Calculated properties

When WTaC₂ (space group R3̄m, rhombohedral) (under uniaxial strain of -1.2% in the [11̄00] direction) is calculated with MACE-MPA-0 (machine-learned potential), the energy relative to the unstrained cell is 1.611 meV/atom and the uniaxial stress, positive in tension is -3.978 GPa. When silicon carbide (space group P6₃/mmc, hexagonal) (2 GPa) is calculated with HSE, the computed band gap is 0.99 eV. In the lab, SiC (6H, P63mc) at ambient pressure shows a band gap of 3.03 eV. When Zn₃Cd₃S₅Se (space group Cm, monoclinic) (biaxial ε∥ = -0.5%, (001) plane) is calculated with PBE0@PBE, the computed smallest direct gap is 3.079 eV. We ran PET-OMat-S (machine-learned potential) on ordered Ga₀.₇₅Al₀.₂₅As (space group Amm2, orthorhombic) (4 GPa) and found that its lowest optical phonon at the zone centre (negative if imaginary) is 49.84 cm⁻¹. We ran vdW-DF-cx on Ni₃Rb₂S₄ (space group Fmmm, orthorhombic) (under uniaxial strain of -1.5% in the [010] direction) (remark: doubtful) and found that its hole mass (harmonic mean over directions) is 2.068 m_e. When h-Al₂Ti (in the MoAl₂ lattice) is calculated with RPBE, the density of states within about 0.2 eV of the Fermi level is 0.539 states/eV per atom. We ran r²SCAN on Ga3PAs2 (space group P3m1) and found that its elastic Debye temperature is 375.9 K. We ran PET-OMAD-S (machine-learned potential) on K2AgBi (space group Cmcm) (-1.5% uniaxial strain along [100]) and found that its energy relative to the unstrained cell is 0.806 meV/atom and its uniaxial stress, positive in tension is -0.509 GPa. When Fe₂PI (space group R3̄m, rhombohedral) is calculated with AM05 (remark: doubtful: it includes the strain energy of another functional's geometry), the energy of formation is -0.02 eV/atom. We ran GGA-PBE on a nanosheet of ordered W₀.₅Mo₀.₅Te₂ (remark: doubtful) and found that its density of states within about 0.2 eV of the Fermi level is 0.178 states/eV per atom. We ran MACE-MPA-0+D3(BJ) (machine-learned potential) on ScGaO₃ (space group R3̄, rhombohedral) and found that its energy of formation is -2.89 eV/atom. We ran GGA-PBE on NbTaO₅ (space group Pm, monoclinic) ((010)-plane biaxial strain: +2.4%, cell clamped out of plane) (remark: doubtful) and found that its hole mass (harmonic mean over directions) is 2.190 m_e. We ran GGA-PBE on MgZn3S2Se2 (space group P3m1) (remark: without LO-TO splitting) and found that its top optical phonon is 363 cm-1. When gallium phosphate (space group I4̄, tetragonal) is calculated with PBE+D3(BJ)-ATM, the volume is 14.8 Å³/atom. Experimentally, GaPO4 (P3121) has a volume of 12.74 Å³/atom (293 K, diffraction). We ran HSE06@PBE on NbTaLi₂O₆ (space group C2, monoclinic) (under uniaxial strain of +3.6% in the [010] direction) and found that its computed smallest direct gap is 5.815 eV. When NbZrSiGe (space group Pmm2, orthorhombic) (6 GPa) is calculated with MACE-MPA-0 (machine-learned potential), the volume is 16.8 Å³/atom. When Ca₂AsVO₆ (space group I4/m, tetragonal) (in the Ca₂SbVO₆ lattice) is calculated with GGA-PBE, the mean distance to the nearest neighbour is 2.032 Å and the mean distance from the As site to its 6 nearest neighbours is 2.109 Å. When ordered Hg₀.₂₅Zn₀.₇₅S (space group P4̄m2, tetragonal) ((001)-plane biaxial strain: +2.4%, cell clamped out of plane) is calculated with r²SCAN, the computed band gap is 1.45 eV. We ran PBE+D3(BJ) on Ga₃P₂As (space group P3m1, trigonal) (shear strain of +4.5% between the [112̄0] and [0001] directions) and found that its mean electron mass is 0.18 m_e. We ran HSE on NaLaTi2O6 (space group I-42m) (+2.4% biaxial strain in the (001) plane) and found that its computed band gap is 3.40 eV. We ran GGA-PBE on ordered Ta₁.₅Nb₀.₅S₅ (space group P4mm, tetragonal) (2 GPa) and found that its density of states within about 0.4 eV of the Fermi level is 0.423 states/eV per atom. When B2 MgAg (space group Pm-3m) is calculated with GGA-PBEsol, the density of states within about 0.2 eV of the Fermi level is 0.280 states/eV per atom, the mean Fermi velocity is 12.72 10⁵ m/s and the melting point is 1085 K. In the lab, MgAg (Pm-3m) shows a melting point of 820 °C. We ran GGA-PBEsol on AlNi₂As (space group Pmc2₁, orthorhombic) ((100)-plane biaxial strain: +3%, cell clamped out of plane) and found that its mean distance to the nearest neighbour is 2.370 Å, its shortest distance from Al to its first shell of neighbours is 2.412 Å and its longest distance from Al to its first shell of neighbours is 2.548 Å. We ran optB88-vdW on tungsten ditelluride (space group R3m, rhombohedral) and found that its volume is 27.1 Å³/atom. We ran MS2 on IrMoSiGe (space group Pmm2, orthorhombic) and found that its density of states within about 0.4 eV of the Fermi level is 0.552 states/eV per atom. We ran GGA-PBE on InGa2P2Sb (space group Imm2) (remark: doubtful: it includes the strain energy of another functional's geometry) and found that its energy of formation is -0.22 eV/atom. When thallium metaphosphate (space group P4̄2₁c, tetragonal) (under uniaxial strain of +0.5% in the [001] direction) is calculated with GGA-PBEsol, the mean transverse strain is -0.148 %. We ran GGA-PBEsol on InAlP2 (space group P-4m2) (-1% uniaxial strain along [001]) and found that its mean electron mass is 0.33 m_e. When In3PAs2 (space group Imm2) is calculated with GFN1-xTB (tight binding), the volume is 27.5 Å³/atom. When Mo₂Ni (space group Fm3̄m, cubic) is calculated with WC, the computed band gap is 0.00 eV. When rock-salt cerium monotelluride (biaxial ε∥ = +0.75%, (001) plane) is calculated with GGA-PBEsol, the density is 7.240 g/cm³, the mean distance to the nearest neighbour is 3.115 Å, the shortest distance from Ce to its first shell of neighbours is 3.115 Å, the longest distance from Ce to its first shell of neighbours is 3.139 Å and the strain normal to the (001) plane is -0.040 %. We ran PET-OMAD-S (machine-learned potential) on Au2O3I (space group R-3m) (at 4 GPa) and found that its volume is 16.0 Å³/atom.